{"compound": "B2 CoFe", "space_group": "Pm-3m", "method": "WC", "DOS near E_F (about ±0.2 eV) [states/eV per atom]": 0.724, "⟨v_F⟩ [10⁵ m/s]": 3.444, "degree of spin polarisation around E_F [%]": -59.75, "largest local magnetic moment (spin contribution) [μB]": 2.790, "lab value": "ordered moment 3 μB (B2, for Fe, ordered alloy, approximate value, polarised neutron diffraction)"}
{"compound": "Pd3Ge2", "space_group": "P-6m2", "system": "on the lattice of Ni3Ge2", "method": "DFT (LDA)", "DOS near E_F (about ±0.2 eV) [states/eV per atom]": 0.323}
{"compound": "SnSiO4", "space_group": "P-421m, #113", "system": "biaxial ε_∥ = +1.5%, (001) plane", "method": "DFT-PBE", "effective mass of electrons [m₀]": 0.26}
{"compound": "Si3GeN4SeO", "space_group": "P1, #1", "system": "P1 chemical order, 42% hetero-pairs", "method": "DFT-r2SCAN", "remark": "doubtful: it includes the strain energy of another functional's geometry", "relative energy vs. the P1 ordering with 46% heteroatomic pairs [meV atom⁻¹]": 34.33}
{"compound": "GaLiCs2H4F2", "space_group": "C2/m, #12", "system": "ε_[001] = +1%, uniaxial", "method": "PET-MAD-S 1.6 (machine-learned potential)", "E_strain [meV atom⁻¹]": 0.242, "σ (uniaxial, tension positive) [GPa]": 0.471}
{"compound": "Zn2SeTe", "space_group": "R3m, #160", "system": "ε_[0001] = +1%, uniaxial", "method": "DFT-PBE", "theoretical minimum direct band gap [eV]": 0.535, "lab value": "unstrained ZnSe0.5Te0.5 (alloy, F-43m): band gap 2.3 eV"}
{"compound": "polarite (PdBi)", "system": "+1% (001) biaxial strain, out-of-plane dimension fixed", "method": "DFT-PBE", "DOS near E_F (about ±0.4 eV) [states/eV per atom]": 0.478, "mean in-plane normal stress in the tension-positive convention [GPa]": 1.806}
{"compound": "Ti2Pb3SiO9", "space_group": "P4/mmm, #123", "system": "at p = 10 GPa", "method": "DFT-HSE06", "theoretical minimum direct band gap [eV]": 2.143}
{"compound": "Li7AgO4", "space_group": "P-43m", "system": "on the lattice of NaLi7O4", "method": "PBE+D3(BJ)", "theoretical minimum direct band gap [eV]": 2.868}
{"compound": "zinc-blende PbSe", "method": "PBEsol+D3(BJ)", "volume per atom [Å³ per atom]": 39.1, "lab value": "PbSe (Fm-3m): volume 28.71 Å³/atom (diffraction)"}
{"compound": "PbHfSr2O6", "space_group": "P4/mmm, #123", "method": "MACE-MPA-0 (machine-learned potential)", "enthalpy of formation [eV/atom]": -2.63}
{"compound": "Pd6Li6Zn2SnGe", "space_group": "Fmm2", "method": "PET-OMat-S (machine-learned potential)", "enthalpy of formation [eV/atom]": -0.46}
{"compound": "LaCu2", "space_group": "P6/mmm", "system": "at 6 GPa", "method": "DFT-PBEsol", "DOS near E_F (about ±0.2 eV) [states/eV per atom]": 0.596, "⟨v_F⟩ [10⁵ m/s]": 5.368, "Drude ħω_p (rms average over x, y and z) [eV]": 5.414, "ω_p (basal plane) [eV]": 5.782, "ħω_p,c [eV]": 4.589, "ρ_0λ averaged over transport directions [10⁻¹⁶ Ω m²]": 10.49}
{"compound": "Sn5SiGe6", "space_group": "P3m1, #156", "system": "biaxial ε_∥ = -3%, (11-20) plane", "method": "GFN1-xTB (tight binding)", "E_strain [meV atom⁻¹]": 13.46, "mean in-plane normal stress in the tension-positive convention [GPa]": -2.726}
{"compound": "VTiO3", "space_group": "R-3, #148", "method": "WC", "largest local magnetic moment (spin contribution) [μB]": 1.815}
{"compound": "InGa2BN4", "space_group": "Pm, #6", "method": "GFN1-xTB (tight binding)", "volume per atom [Å³ per atom]": 11.8}
{"compound": "Zr2MoN3", "space_group": "P-3m1", "system": "-0.8% uniaxial strain along [0001]", "method": "DFT-PBEsol", "volume per atom [Å³ per atom]": 11.0}
{"compound": "rock-salt InTe", "system": "ε = -3% along [001], all other strain components zero", "method": "DFT-PBE", "remark": "without LO-TO splitting", "maximum zone-center phonon frequency (no LO-TO splitting) [1/cm]": 110}
{"compound": "Rb2TeBrF6", "space_group": "Fm-3m", "system": "on the lattice of Cs2TeBrF6", "method": "DFT-r2SCAN", "DOS near E_F (about ±0.2 eV) [states/eV per atom]": 0.402}
{"compound": "Zr2Se3S3", "system": "nanosheet, strained -1% along both in-plane axes", "method": "DFT (LDA)", "remark": "doubtful", "ionization potential [eV]": 5.19}
{"compound": "Al7As6Sb", "space_group": "I-4m2", "method": "PET-OMAD-S (machine-learned potential)", "G_Hill [GPa]": 34.48, "VRH-averaged elastic modulus E [GPa]": 87.68, "c11 [GPa]": 114.9, "c12 [GPa]": 27.57, "c13 [GPa]": 48.82, "c33 [GPa]": 95.23}
{"compound": "AlGaAsSb", "space_group": "P3m1, #156", "method": "DFT-PBE", "lowest ω_opt(Γ) (< 0 if imaginary) [1/cm]": 33.72}
{"compound": "SnSi4C5", "space_group": "Cm, #8", "system": "ε = +1% along [010], all other strain components zero", "method": "DFT-PBEsol", "hole conductivity effective mass (directional harmonic mean) [m₀]": 0.637, "E_strain [meV atom⁻¹]": 1.492, "σ (uniaxial, tension positive) [GPa]": 4.240}
{"compound": "B1 InN", "system": "biaxial ε_∥ = -0.75%, (001) plane", "method": "DFT-PBE", "volume per atom [Å³ per atom]": 12.9, "lab value": "unstrained InN (P63mc): volume 15.39 Å³/atom (diffraction)"}
{"compound": "YNaAsBr", "space_group": "R3m, #160", "method": "GW (G₀W₀@PBE)", "theoretical minimum direct band gap [eV]": 3.052}
{"compound": "ZnCd3SeTe3", "space_group": "R3m, #160", "system": "at p = 1.5 GPa", "method": "DFT-r2SCAN", "relative volume change [%]": -3.052}
{"compound": "δ-WN", "space_group": "P-6m2", "system": "-1.6% uniaxial strain along [1-100]", "method": "DFT-PBE", "volume per atom [Å³ per atom]": 10.3, "lab value": "unstrained WN (P-6m2): volume 10.23 Å³/atom (diffraction)"}
{"compound": "TiSi2", "space_group": "Fm-3m, #225", "method": "DFT-r2SCAN", "DOS near E_F (about ±0.2 eV) [states/eV per atom]": 0.696, "⟨v_F⟩ [10⁵ m/s]": 5.192, "degree of spin polarisation around E_F [%]": 29.45, "largest local magnetic moment (spin contribution) [μB]": 0.522}
{"compound": "In2PSb", "space_group": "R3m, #160", "method": "PET-OMat-S (machine-learned potential)", "volume per atom [Å³ per atom]": 31.4}
{"compound": "Zr2BiKO6", "space_group": "P4/mmm, #123", "method": "DFT-PBE", "a-axis length [Å]": 4.156, "cell parameter along the c axis [Å]": 8.327, "D_calc [g/cm3]": 6.079, "mean nearest-neighbour distance [Å]": 2.240}
{"compound": "ReSnSe4", "space_group": "P-6m2, #187", "system": "+1.6% (0001) biaxial strain, out-of-plane dimension fixed", "method": "rev-vdW-DF2", "theoretical band gap [eV]": 0.00}
{"compound": "hexagonal Mg2Ni", "space_group": "P6222", "system": "at 10 GPa", "method": "EAM (force field)", "remark": "doubtful: it relaxed to a cell whose proportions differ from the given one's by over 8%", "volume per atom [Å³ per atom]": 17.0, "lab value": "Mg2Ni (P6222) at ambient pressure: volume 17.17 Å³/atom (diffraction)"}